At the GFN1-xTB (tight binding) level, SnGe in Imm2 (+1.2% (100) biaxial strain) shows a V/N of 29 Å3/atom.

According to PBE, Pt4AlTlP3I3 in P3m1 (uniaxial strain ∥ [0001]: -1.5%) (remark: doubtful: it relaxed to a cell whose proportions differ from the given one's by over 8%) has a V/N of 24 Å3/atom.

According to r2SCAN+rVV10, B1 PbSe has a V/N of 29 Å3/atom. When it is measured, the volume is 28.67 Å³/atom (298 K, diffraction).

According to r2SCAN, Ag2CuSn in P3m1 (at 5 GPa) has a V/N of 17 Å3/atom.